* Al$_5$GaY$_2$ (Cmcm): DFT-r2SCAN theoretical energy band gap 0.00 eV
* double perovskite WMgSr$_2$O$_6$ (I4/m): r²SCAN+U theoretical energy band gap 3.56 eV [experimental value: optical gap 3.6 eV (at room temperature, from the onset of optical absorption)]
* GaKSi$_7$Te$_{12}$ (P1): DFT-HSE06 theoretical energy band gap 2.47 eV
* NbBiO$_4$ (C2/c): DFT-HSE06 theoretical energy band gap 3.77 eV [experimental value: NbBiO4 (phase not stated): band gap 3.5 eV]
* V$_3$Cd$_2$AgBa$_2$O$_{12}$ (I4$_1$/acd): DFT-r2SCAN theoretical energy band gap 2.89 eV
* clinopyroxene MgCaSi$_2$O$_6$: DD-RSH-CAM theoretical energy band gap 9.25 eV
* Zr$_2$ScMgN$_4$ (P4/mmm): DFT-r2SCAN theoretical energy band gap 0.00 eV
* roquesite (InCuS$_2$): DFT-HSE06 theoretical energy band gap 1.20 eV [experimental value: band gap 1.53 eV (bulk)]
* Pd$_2$MgLi$_3$H$_{12}$ (P$\bar{4}$m2): DFT-r2SCAN theoretical energy band gap 0.00 eV
* GaAlGeSiAs2 (P3m1): an optimally tuned hybrid with spin-orbit coupling theoretical energy band gap 1.61 eV
* MgSiAs2 (P-42c): DFT-HSE06 theoretical energy band gap 1.02 eV [experimental value: MgSiAs2 (I-42d): band gap 1.83 eV]
* CoZnGa2 (P42/mnm): DFT-HSE06 theoretical energy band gap 0.00 eV
* Pa$_3$GaN$_6$ (Cmc2$_1$): r²SCANh theoretical energy band gap 2.77 eV
* ReTa$_4$Si$_2$As (I4/mcm): DFT-PBEsol theoretical energy band gap 0.00 eV
* TbBiO3 (R3c): DFT-HSE06 (remark: 4f levels left out) theoretical energy band gap 4.44 eV
* Ti$_2$SiC MAX phase: DFT-r2SCAN theoretical energy band gap 0.00 eV
* BaCaLa2O2F6 (R3m, no. 160): DFT-HSE06 theoretical energy band gap 5.87 eV
* S$_{12}$CO$_2$ (R$\bar{3}$m): HSE06+D3 theoretical energy band gap 3.47 eV
* MgTl$_2$Se$_2$ (R$\bar{3}$m): DFT-HSE06 theoretical energy band gap 0.59 eV
* Li3MgBiSe (R3m): r²SCAN+rVV10 theoretical energy band gap 1.25 eV
* ZnMgTe$_2$ (P3m1): DFT-HSE06 theoretical energy band gap 2.29 eV
* AlAuSeS (R3m): DFT-HSE06 theoretical energy band gap 2.05 eV
* Cd$_8$Te$_7$Se (F$\bar{4}$3m): DD-RSH-CAM with spin-orbit coupling theoretical energy band gap 1.50 eV
* Mn$_6$TeO$_{12}$ (R$\bar{3}$): DFT-HSE06 theoretical energy band gap 3.30 eV
* Na4AgAlTe4 (Pbca): DFT-HSE06 theoretical energy band gap 2.60 eV
* Cd$_2$MgPrCsS$_5$ (P3m1): DFT-HSE06 (remark: 4f levels left out) theoretical energy band gap 3.01 eV
* Sn$_4$BiPTe$_4$ (C2/m): DFT-r2SCAN theoretical energy band gap 0.00 eV
* Mg3P2 (P-3m1): r²SCANh theoretical energy band gap 2.08 eV [experimental value: Mg3P2 (Ia-3): band gap 1.6 eV (approximate value)]
* GaTm2As2 (P4/nmm), non-spin-polarized: DFT-r2SCAN (remark: 4f levels left out) theoretical energy band gap 0.00 eV
* Nb$_7$HfBaK$_7$O$_{24}$ (R3m): DFT-r2SCAN theoretical energy band gap 2.69 eV
* Al$_6$Ga$_3$Sb$_5$As$_4$ (Imm2): r²SCAN+rVV10 theoretical energy band gap 0.63 eV
* Ta$_3$Ga$_2$InN$_8$ (R$\bar{3}$m): r²SCANh theoretical energy band gap 0.60 eV